Simulation summary

Calculations on NiRuSi₂ (space group P4/mmm) (at p = 3 GPa) with PW91 yield a near-Fermi-level density of states (DOS, window half-width ≈ 0.2 eV) of 0.329 states/eV per atom and an average Fermi velocity of 4.873 10⁵ m/s.
Calculations on AlB2-type calcium disilicide with PBE yield a near-Fermi-level density of states (DOS, window half-width ≈ 0.2 eV) of 0.515 states/eV per atom and an average Fermi velocity of 6.583 10⁵ m/s.
With rev-vdW-DF2, we obtain for MoNbS₃Se (space group P3m1) (at p = 0.5 GPa) a near-Fermi-level density of states (DOS, window half-width ≈ 0.2 eV) of 0.469 states/eV per atom.
Calculations on ReTiPb₂O₆ (space group Fm3̄m) with PBE yield a near-Fermi-level density of states (DOS, window half-width ≈ 0.2 eV) of 0.428 states/eV per atom.
Calculations on Cd₂SSe (space group R3̄m) ((0001)-plane biaxial strain: -0.8%) with PBE (remark: doubtful: the average over energy may be far from the value at the Fermi level itself, and can even change the other way) yield a near-Fermi-level density of states (DOS, window half-width ≈ 0.2 eV) of 0.114 states/eV per atom.
With r²SCAN, we obtain for antiperovskite GaMn₃C (at the lattice parameters of Mn₃GaN) a near-Fermi-level density of states (DOS, window half-width ≈ 0.2 eV) of 0.683 states/eV per atom, a spin polarisation in the vicinity of the Fermi level of -4.61 % and a maximum spin magnetic moment on a single atom of 2.836 Bohr magnetons. When unstrained GaMn3C (Pm-3m) is measured, the ordered moment is 1.54 μB (powder, for Mn, 150 K, neutron diffraction).
With PBE, we obtain for CuCdSSe (space group P3m1) (at p = 4 GPa) a near-Fermi-level density of states (DOS, window half-width ≈ 0.2 eV) of 0.585 states/eV per atom and an average Fermi velocity of 3.661 10⁵ m/s.
Calculations on Cd₅SeTe₄ (space group I4/mmm) with r²SCAN yield a near-Fermi-level density of states (DOS, window half-width ≈ 0.2 eV) of 0.292 states/eV per atom.
With RPBE, we obtain for Al₃Co₃Ti₂ (space group P4̄m2) a near-Fermi-level density of states (DOS, window half-width ≈ 0.2 eV) of 0.975 states/eV per atom.
Calculations on FeBN₂ (space group P3̄m1) (at p = 4 GPa) with rev-vdW-DF2 yield a near-Fermi-level density of states (DOS, window half-width ≈ 0.2 eV) of 0.461 states/eV per atom.
With PBEsol, we obtain for hexagonal InNi₂ (at p = 6 GPa) (remark: doubtful: the average over energy may be far from the value at the Fermi level itself, and can even change the other way) a near-Fermi-level density of states (DOS, window half-width ≈ 0.2 eV) of 0.649 states/eV per atom.
With PBEsol, we obtain for CdSnS2 (space group P4mm) (remark: doubtful) a near-Fermi-level density of states (DOS, window half-width ≈ 0.2 eV) of 0.134 states/eV per atom.